Simulation summary

* ScHf$_2$Nb in Pmm2, No. 25, -2% isotropic strain within the (001) plane: MS2 volume 20.7 Å³ per atom
* ordered Ba$_{0.5}$Sr$_{0.5}$Al$_4$ in Cmmm, No. 65, under uniaxial strain of +1.6% in the [100] direction, other dimensions fixed: PBE lowest optical phonon at the zone centre (negative if imaginary) 54.98 cm⁻¹
* rock-salt SnSe in Fm$\bar{3}$m, No. 225: rev-vdW-DF2 volume 27.4 Å³ per atom; vs experiment: volume 27.27 Å³/atom (diffraction)
* MgCdPb$_2$O$_4$ in I4mm, No. 107, +0.8% isotropic strain within the (001) plane: r2SCAN+rVV10 volume 17.6 Å³ per atom